Calculated properties

| Crystal | Symmetry | System | expt. | Theory | Mean atomic volume [A^3/atom] |
|---|---|---|---|---|---|
| Mg3CdO4 | Cmmm | - | - | DFT-r2SCAN | 10.3 |
| intermetallic Ta₅Rh | #123 | -1% (001) biaxial strain | - | HSE12 | 17.1 |
| InGaSTe₂ | #9 | -0.5% (001) biaxial strain | - | PET-OMat-S (machine-learned potential) | 32.7 |
| Hf3WAl2 | P-3m1 | - | - | MACE-MPA-0 (machine-learned potential) | 18.3 |
| Fe₂B (iron boride) | #12 | - | Fe2B (I4/mcm): volume = 9.24 Å³/atom (diffraction) | DFT-r2SCAN | 9.3 |
| Nb₂SiGeSe₂ | #115 | - | - | rVV10 | 19.5 |
| Rb₂HfCl₂I₄ | #12 | +1% [100] uniaxial strain | - | DFT-r2SCAN | 38.8 |
| Ti4LiCu | Cmmm | - | - | MACE-MPA-0 (machine-learned potential) | 15.7 |
| CaPd₃B (calcium palladium boride) | #99 | - | - | HSE12s | 15.6 |
| CsSnTeS2 | P1 | - | - | MS-B86bl | 40.9 |
| Cs2SrF4 | I4/mmm | at 4 GPa | - | r²SCAN+D4 | 21.7 |
| intermetallic Pt₂Al | #139 | - | - | rSCAN | 14.6 |
| NaMgBN₂ | #119 | - | - | DFT-PBEsol | 14.8 |
| Cs₂LiAlCl₆ (cesium lithium aluminum chloride) | #225 | 0.5 GPa | - | WC | 24.4 |
| NaRb2TlCl6 | R-3 | - | - | DFT-r2SCAN | 29.3 |
| Cu3AuI4 | P-43m | - | - | N12 | 28.7 |